First-principles data

* WMo3S3Se5 in P3m1, +1.5% biaxial strain in the (0001) plane: PBE+D3(BJ) strain component in the direction normal to (0001) -0.561 %
* ordered FeSe$_{0.5}$Te$_{0.5}$ in P4mm, -2.4% biaxial strain in the (001) plane: rev-vdW-DF2 volume per atom 19 Å³/atom
* Si$_{3}$GeN$_{4}$SeO in P1: mBJ (remark: doubtful) reciprocal of the direction-averaged inverse hole effective mass 3.958 mₑ
* Ta2ZnSn in Pmmm: PET-OMat-S (machine-learned potential) ΔH$_{f}$ 0.1 eV per atom
* ordered K$_{0.5}$Li$_{0.5}$HS in P-4m2: RPBE+D3 ΔH$_{f}$ -0.7 eV per atom
* HfTiN in Pmn21, +3.6% uniaxial strain along [010]: PBE (remark: doubtful: the average over energy may be far from the value at the Fermi level itself, and can even change the other way) N(E) within ~0.2 eV of E$_{F}$ 0.503 states/eV per atom
* HgZnS2 in P63mc, +1.5% uniaxial strain along [1-100]: Stillinger-Weber (force field) strain energy per atom 1.356 meV/atom, tension-positive uniaxial stress 1.276 GPa
* β-Cu$_{2}$P$_{2}$O$_{7}$: PBE+U+D3(BJ) (remark: not the ground state) magnetic moment 0.2 μB/atom
* Pd6GeSi2 in P-62m: PBEsol N(E) within ~0.2 eV of E$_{F}$ 0.203 states/eV per atom
* PbCl2, sheet: PBEsol EA 4.3 eV
* Ge$_{3}$TiO$_{8}$ in C2/m, on the lattice of Ge3SiO8: PBE electron effective mass m* 1.32 mₑ
* Ta$_{2}$WRu$_{9}$ in P4/mmm, +1% biaxial strain in the (001) plane, other dimensions held: PBEsol mean distance to the closest neighbouring atom 2.713 Å, minimum first-shell coordination distance d$_{min}$ of W 2.696 Å, longest center-to-vertex distance in the W coordination polyhedron 2.741 Å
* defect chalcopyrite CdAl2Te4 in I-4: PBE0@PBE calculated min. direct gap 2.977 eV
* BaSrHfSnO$_{6}$ in F-43m: PBE ΔH$_{f}$ -2.8 eV per atom
* ZrFePdSi$_{2}$ in I-4m2: r2SCAN calculated energy gap 0.0 eV
* Cd$_{3}$MnTe$_{4}$ in Pmm2, +1.5% biaxial strain in the (001) plane: PBEsol electron effective mass m* 0.13 mₑ
* ordered W$_{0.75}$Mo$_{0.25}$Se$_{1.5}$Te$_{0.5}$ in Pmm2, +2% uniaxial strain along [001], other dimensions held: PBEsol (remark: doubtful) reciprocal of the direction-averaged inverse hole effective mass 0.975 mₑ
* Ta$_{3}$Mo$_{2}$ in Fmmm: SevenNet-l3i5 (machine-learned potential) ΔH$_{f}$ -0.1 eV per atom
* 10H-SiC in P3m1, -1% uniaxial strain along [1-100]: r2SCAN electron effective mass m* 0.47 mₑ; vs experimental value: unstrained SiC (phase not stated): electron mass = 0.6 m_e
* InCuH$_{2}$O$_{2}$ in C2, at 4 GPa: PBEsol longest center-to-vertex distance in the H coordination polyhedron 0.989 Å, volumetric strain -8.695 %
* MgLi$_{2}$ in Fd-3m, +2% biaxial strain in the (001) plane, other dimensions held: SevenNet-0 (machine-learned potential) (remark: without LO-TO splitting) highest Γ-point phonon frequency 431 cm^-1
* PbIrPAs in P3m1, -1% biaxial strain in the (0001) plane: r2SCAN volume per atom 25 Å³/atom
* ordered Hg$_{0.5}$Zn$_{0.5}$S$_{0.5}$Se$_{0.5}$ in P3m1: CHGNet 0.3.0+D3(BJ) (machine-learned potential) volume per atom 24 Å³/atom
* La$_{2}$Au$_{2}$GeIn in P3m1, +3% uniaxial strain along [1-100]: PBE volume per atom 26 Å³/atom
* 2H-AgCoO2 in P63/mmc: SevenNet-0 (machine-learned potential) frequency of the lowest Γ-point optical mode (negative values denote imaginary frequencies) 37.13 cm^-1
* ordered In$_{0.5}$Ga$_{0.25}$Al$_{0.25}$N in P3m1, P3m1 order with 40% unlike pairs: HSE06@PBE calculated energy gap 1.7 eV
* Ba$_{3}$Si$_{4}$ in P4$_{2}$/mnm: r2SCAN volume per atom 31 Å³/atom
* YB2 in P6/mmm, on the lattice of ScB2: r2SCAN mean distance to the closest neighbouring atom 2.056 Å, ⟨d$_{NN}$⟩ (Y site, 12-fold coordination) 2.534 Å
* corundum-type Ti2O3 in R-3c, +3% biaxial strain in the (0001) plane: GFN1-xTB (tight binding) volume per atom 10 Å³/atom; vs experimental value: unstrained Ti2O3 (R-3c): volume = 10.44 Å³/atom (diffraction)
* MnVP$_{2}$ in Pmn2$_{1}$, -2% uniaxial strain along [100]: PBEsol longest center-to-vertex distance in the V coordination polyhedron 2.383 Å, average transverse strain 0.490 %
* Bi$_{2}$RuFeO$_{6}$ in C2/m, at 3 GPa: PBEsol magnetic moment 0.4 μB/atom
* GaAl$_{2}$P$_{3}$ in P3m1: PBEsol static k value 11